DFT results

Experiment gives PtGe (Pnma) a volume of 16.14 Å³/atom (diffraction). According to SevenNet-0 (machine-learned potential), MnP-type PtGe (Pnma) has an average volume per atom of 16.9 Å³/atom. According to r2SCAN+D3(BJ), Ga$_{4}$InN$_{2}$As$_{3}$ (R3m, no. 160) (at 3 GPa) has a calculated band-gap energy of 0.00 eV. According to MS-PBEl, MgFeNi2C (P4/mmm) (-0.5% uniaxial strain along [100]) has a DOS within ~0.2 eV of E$_{F}$ of 0.629 states/eV per atom, a spin polarization near E$_{F}$ of 42.23 % and a highest spin magnetic moment among all atomic sites of 1.803 μB. At the MS-B86bl level, Cd$_{5}$SrSe$_{6}$ (C2/m, no. 12) shows an average volume per atom of 24.8 Å³/atom. Experiment gives AgInTe2 (I-42d) a = 6.43, c = 12.64 Å (chalcopyrite, polycrystal, X-ray powder diffraction) and a density of 6.12 g/cm³ (chalcopyrite, X-ray). According to DFT (r2SCAN), AgInTe2 (I-42d) has a lattice constant a of 6.519 Å, a lattice parameter c of 12.84 Å, a mass density of 5.819 g cm⁻³, a mean nearest-neighbour (NN) spacing of 2.803 Å and an average distance from Te to its 4 nearest neighbors of 2.808 Å. At the WC level, Ti$_{2}$GeN (P6$_{3}$/mmc, no. 194) shows an average volume per atom of 12.7 Å³/atom. According to MACE-MPA-0 (machine-learned potential), InZn$_{3}$LaSr (P3m1, no. 156) has an average volume per atom of 25.9 Å³/atom. At the DFT (r2SCAN) level, Cu$_{2}$CaBaAsP (C2/m, no. 12) (remark: without LO-TO splitting) shows a highest-frequency Γ mode without LO–TO splitting of 295 1/cm.